DFT results

Compound & Space group & Case & measured & Functional & Result \\
\hline
PtPdTe2Se2 & Pm & +1.2% uniaxial strain along [010] & - & PBEsol & lattice constant a 4.883 angstrom; unit cell dimension b 3.956 angstrom; lattice parameter c 6.745 angstrom; density ρ 9.110 g/cm^3; average nearest-neighbor distance ⟨d_NN⟩ 2.590 angstrom; shortest Pd–X distance (X in the first shell) 2.574 angstrom \\
HfNi2Sb & P6_3/mmc & - & - & PBE & lattice constant a 4.217 angstrom; lattice parameter c 8.268 angstrom; density ρ 10.89 g/cm^3; average nearest-neighbor distance ⟨d_NN⟩ 2.591 angstrom; shortest Hf–X distance (X in the first shell) 2.743 angstrom; longest Hf–X distance (X = first-shell neighbor) 3.194 angstrom \\
WMo3S8 & Imm2 & -1.5% biaxial strain in the (010) plane & - & PBE+D3(BJ) & lattice constant a 3.103 angstrom; unit cell dimension b 24.29 angstrom; lattice parameter c 5.374 angstrom; density ρ 5.971 g/cm^3; average nearest-neighbor distance ⟨d_NN⟩ 2.391 angstrom; shortest Mo–X distance (X in the first shell) 2.389 angstrom \\
Ir2Cu3Al3 & P-6m2 & at 8 GPa & - & PBE & lattice constant a 4.157 angstrom; lattice parameter c 7.559 angstrom; density ρ 9.630 g/cm^3; average nearest-neighbor distance ⟨d_NN⟩ 2.434 angstrom; shortest Al–X distance (X in the first shell) 2.400 angstrom; longest Al–X distance (X = first-shell neighbor) 2.733 angstrom \\
cubic SrTiO3 & Pm-3m & +1.6% uniaxial strain along [111] & unstrained SrTiO3 (cubic, Pm-3m): density 5.11 g/cm³; unstrained SrTiO3 (perovskite, Pm-3m): a = 3.905 Å (298 K) & PBEsol & lattice constant a 3.907 angstrom; density ρ 5.111 g/cm^3; average nearest-neighbor distance ⟨d_NN⟩ 2.112 angstrom; shortest O–X distance (X in the first shell) 1.953 angstrom; longest O–X distance (X = first-shell neighbor) 1.953 angstrom; mean transverse normal strain -0.381 % \\
manganese(II) selenate & Cmcm & spins ferromagnetic & MnSeO4 (α, NiSO4 type, Cmcm): density 4.175 g/cm³ (X-ray density) & PBEsol & lattice constant a 5.572 angstrom; unit cell dimension b 8.362 angstrom; lattice parameter c 6.714 angstrom; density ρ 4.202 g/cm^3; average nearest-neighbor distance ⟨d_NN⟩ 1.737 angstrom \\
Li3SnZn & R3m & +2.4% uniaxial strain along [0001] & - & PBE & lattice constant a 4.553 angstrom; lattice parameter c 14.54 angstrom; density ρ 3.910 g/cm^3; average nearest-neighbor distance ⟨d_NN⟩ 2.769 angstrom; shortest Zn–X distance (X in the first shell) 2.739 angstrom; longest Zn–X distance (X = first-shell neighbor) 3.323 angstrom \\
MoSi8W3 & C2/m & at 2 GPa & - & PBEsol & lattice constant a 12.36 angstrom; unit cell dimension b 3.193 angstrom; lattice parameter c 8.435 angstrom; density ρ 9.090 g/cm^3; average nearest-neighbor distance ⟨d_NN⟩ 2.589 angstrom; shortest W–X distance (X in the first shell) 2.602 angstrom \\
V4CoB2Ge & I4/mcm & - & - & PBE & lattice constant a 5.710 angstrom; lattice parameter c 10.91 angstrom \\
Ge6PbSn & P3m1 & - & - & LDA & lattice constant a 4.143 angstrom; lattice parameter c 13.73 angstrom; density ρ 6.196 g/cm^3; average nearest-neighbor distance ⟨d_NN⟩ 2.508 angstrom; shortest Sn–X distance (X in the first shell) 2.574 angstrom; longest Sn–X distance (X = first-shell neighbor) 2.642 angstrom \\
Cu2In2SSe3 & C2 & +1.5% biaxial strain in the (100) plane & - & LDA & lattice constant a 12.50 angstrom; unit cell dimension b 5.719 angstrom; lattice parameter c 5.729 angstrom; density ρ 5.704 g/cm^3; average nearest-neighbor distance ⟨d_NN⟩ 2.359 angstrom; shortest Se–X distance (X in the first shell) 2.384 angstrom \\
C5Ti4W & R-3m & -0.8% biaxial strain in the (0001) plane & - & PBE & lattice constant a 3.040 angstrom; lattice parameter c 37.90 angstrom; density ρ 7.148 g/cm^3; average nearest-neighbor distance ⟨d_NN⟩ 2.156 angstrom; shortest W–X distance (X in the first shell) 2.168 angstrom; longest W–X distance (X = first-shell neighbor) 2.168 angstrom \\
PdReS2Se2 & P3m1 & - & - & rev-vdW-DF2 & lattice constant a 3.496 angstrom; lattice parameter c 11.22 angstrom; density ρ 7.199 g/cm^3; average nearest-neighbor distance ⟨d_NN⟩ 2.443 angstrom \\
GeNi3PtSi3 & Pm & - & - & PBEsol & lattice constant a 5.234 angstrom; unit cell dimension b 3.448 angstrom; lattice parameter c 5.741 angstrom; density ρ 8.463 g/cm^3; average nearest-neighbor distance ⟨d_NN⟩ 2.320 angstrom; angle between the a and c axes of the conventional cell 90.16 degrees \\
As2LaLiV & Pmmm & spins ferromagnetic & - & PBEsol & lattice constant a 4.044 angstrom; unit cell dimension b 4.112 angstrom; lattice parameter c 5.725 angstrom; density ρ 6.045 g/cm^3; average nearest-neighbor distance ⟨d_NN⟩ 2.664 angstrom \\
Cd4S2SeTe & R3m & +2% biaxial strain in the (0001) plane & - & PBEsol & lattice constant a 4.366 angstrom; lattice parameter c 41.39 angstrom; density ρ 5.251 g/cm^3; average nearest-neighbor distance ⟨d_NN⟩ 2.591 angstrom; shortest Cd–X distance (X in the first shell) 2.519 angstrom; longest Cd–X distance (X = first-shell neighbor) 2.811 angstrom \\
AlTaO4 & Cmmm & at 9 GPa & AlTaO4 (alumotantite, Pbcn) at ambient pressure: density 7.47 g/cm³ & PBEsol & lattice constant a 6.316 angstrom; unit cell dimension b 6.402 angstrom; lattice parameter c 2.961 angstrom; density ρ 7.542 g/cm^3; average nearest-neighbor distance ⟨d_NN⟩ 1.911 angstrom; shortest O–X distance (X in the first shell) 1.898 angstrom \\
Cs2I6PbSn & P4/m & - & - & PBE & lattice constant a 8.791 angstrom; lattice parameter c 6.455 angstrom; density ρ 4.505 g/cm^3; average nearest-neighbor distance ⟨d_NN⟩ 3.351 angstrom \\
AlCo8Ta2Ti & P3m1 & - & - & PBEsol & lattice constant a 4.669 angstrom; lattice parameter c 7.601 angstrom; density ρ 10.51 g/cm^3; average nearest-neighbor distance ⟨d_NN⟩ 2.435 angstrom \\
Co3FePt4 & P-4m2 & +1.5% biaxial strain in the (001) plane & - & PBEsol & lattice constant a 3.797 angstrom; lattice parameter c 7.313 angstrom; density ρ 15.96 g/cm^3; average nearest-neighbor distance ⟨d_NN⟩ 2.581 angstrom; shortest Co–X distance (X in the first shell) 2.541 angstrom; longest Co–X distance (X = first-shell neighbor) 2.716 angstrom \\
Cu2GaIr & Fm-3m & at 10 GPa & - & PBEsol & lattice constant a 5.816 angstrom; density ρ 13.14 g/cm^3; average nearest-neighbor distance ⟨d_NN⟩ 2.518 angstrom; shortest Ir–X distance (X in the first shell) 2.518 angstrom; longest Ir–X distance (X = first-shell neighbor) 2.518 angstrom; relative volume variation -4.343 % \\
PbZrS3 & Pnma & -3.6% biaxial strain in the (010) plane & PbZrS3 (Pnma): a = 9.013, b = 3.766, c = 13.924 Å (diffraction, on the paper's own axes) & PBE & lattice constant a 8.992 angstrom; unit cell dimension b 3.868 angstrom; lattice parameter c 13.57 angstrom; density ρ 5.554 g/cm^3; average nearest-neighbor distance ⟨d_NN⟩ 2.584 angstrom; shortest S–X distance (X in the first shell) 2.495 angstrom \\
wurtzite zinc monosulfide & - & -1% biaxial strain in the (0001) plane & unstrained ZnS (wurtzite 2H, P63mc): density 4.09 g/cm³ (X-ray density); unstrained ZnS (wurtzite, P63mc): a = 3.811, c = 6.234 Å (from (10-10) surface unit mesh, LEED intensity analysis) & PBE & lattice constant a 3.808 angstrom; lattice parameter c 6.344 angstrom; density ρ 4.062 g/cm^3; average nearest-neighbor distance ⟨d_NN⟩ 2.344 angstrom; shortest Zn–X distance (X in the first shell) 2.344 angstrom; longest Zn–X distance (X = first-shell neighbor) 2.358 angstrom \\
Ba2O6SnTi & Pmm2 & -1% biaxial strain in the (001) plane & - & PBE & lattice constant a 4.060 angstrom; unit cell dimension b 8.066 angstrom; lattice parameter c 4.216 angstrom; density ρ 6.463 g/cm^3; average nearest-neighbor distance ⟨d_NN⟩ 2.141 angstrom; shortest Ba–X distance (X in the first shell) 2.827 angstrom \\
Fe5NdP3 & Cmcm & - & - & PBE & lattice constant a 3.739 angstrom; unit cell dimension b 11.90 angstrom; lattice parameter c 10.84 angstrom \\
Al2Cr7Hg4Zn2 & Fd-3m & - & - & PBE & lattice constant a 12.66 angstrom \\
Cu3Sn & P6_3/mmc & - & Cu3Sn (phase not stated): density 8.9 g/cm³ (298 K) & LDA & lattice constant a 5.432 angstrom; lattice parameter c 4.187 angstrom; density ρ 9.602 g/cm^3; average nearest-neighbor distance ⟨d_NN⟩ 2.574 angstrom; shortest Cu–X distance (X in the first shell) 2.539 angstrom; longest Cu–X distance (X = first-shell neighbor) 2.893 angstrom \\
GeN2OSi & P2_1 & - & - & PBEsol & lattice constant a 5.372 angstrom; unit cell dimension b 4.988 angstrom; lattice parameter c 5.388 angstrom; density ρ 3.725 g/cm^3; average nearest-neighbor distance ⟨d_NN⟩ 1.699 angstrom \\
ClMn2P & R-3m & at 4.5 GPa & - & PBE & lattice constant a 3.622 angstrom; lattice parameter c 17.55 angstrom; density ρ 4.406 g/cm^3; average nearest-neighbor distance ⟨d_NN⟩ 2.458 angstrom; shortest P–X distance (X in the first shell) 2.342 angstrom; longest P–X distance (X = first-shell neighbor) 2.343 angstrom \\
GeBi2S2Te2 & Imm2 & at 1.5 GPa & - & PBE & lattice constant a 5.722 angstrom; unit cell dimension b 6.097 angstrom; lattice parameter c 11.88 angstrom; density ρ 6.491 g/cm^3; average nearest-neighbor distance ⟨d_NN⟩ 2.677 angstrom; shortest S–X distance (X in the first shell) 2.312 angstrom \\
C2TaTi & R-3m & - & - & PBE & lattice constant a 3.125 angstrom; lattice parameter c 30.48 angstrom; density ρ 9.770 g/cm^3; average nearest-neighbor distance ⟨d_NN⟩ 2.200 angstrom \\
δ-tungsten mononitride & P-6m2 & - & a = 2.893, c = 2.826 Å (hexagonal, WC type (Bh), possibly oxygen-containing), density 15940 kg/m³, or 15.94 g/cm³ (hexagonal) & PBEsol & lattice constant a 2.845 angstrom; lattice parameter c 2.876 angstrom; density ρ 16.30 g/cm^3; average nearest-neighbor distance ⟨d_NN⟩ 2.183 angstrom \\